First-principles data

Crystal  Symmetry  Case  experiment  Theory  Calculated energy band gap [eV]
tetragonal BaO2  I4/mmm  under biaxial strain of +2.4% in the (001) plane, other dimensions fixed  -  GGA-PBEsol  2.04
gray antimony (Sb)  -  (10-10) plane strained biaxially by +1%  unstrained Sb (amorphous): band gap 0.1 eV  WC  0.00
AgNCO  R3m  lattice parameters set to NaNCO values  -  GGA-PBEsol  1.68
stishovite (SiO2)  -  ε_[110] = +1%, uniaxial  unstrained SiO2 (P42/mnm): optical gap 8.75 eV (single crystal, 290 K, optical absorption threshold)  RPBE  5.31